LaY5Cu4 (P4/m, No. 83) | r2SCAN | cell volume per atom: 24.1 A^3/atom
Zr3TlN (Cmcm, No. 63) | r2SCAN | cell volume per atom: 18.7 A^3/atom
Li2ZnGeS4 (I-4, No. 82) | HSE06 | cell volume per atom: 20.1 A^3/atom [expt.: Li2ZnGeS4 (Pc): volume 19.84 Å³/atom (296 K, diffraction)]
HfTi5C5 (C2/m, No. 12) | r2SCAN | cell volume per atom: 11.6 A^3/atom
LaPdO3 (Pnma) | r2SCAN+rVV10 | cell volume per atom: 12.9 A^3/atom [expt.: volume 12.86 Å³/atom (diffraction)]
ZnFeF4 (Cmmm, No. 65) | r2SCAN+U | cell volume per atom: 11.9 A^3/atom
LaZnAl (P63mc) | r2SCAN | cell volume per atom: 23.9 A^3/atom
MnCo (R-3m, No. 166) | r2SCAN | cell volume per atom: 12.2 A^3/atom
Heusler ScCu2Ga (Fm-3m, No. 225) | r2SCAN | cell volume per atom: 14.4 A^3/atom [expt.: volume 14.59 Å³/atom (diffraction)]
LaNb3O9 (P2_1/m, No. 11) | HSE06 | cell volume per atom: 14.8 A^3/atom
TlGe3SbTe5 (R3m, No. 160) | r2SCAN+rVV10 | cell volume per atom: 29.3 A^3/atom
CuCdAlTe3 (C222_1, No. 20) | r2SCAN | cell volume per atom: 29.8 A^3/atom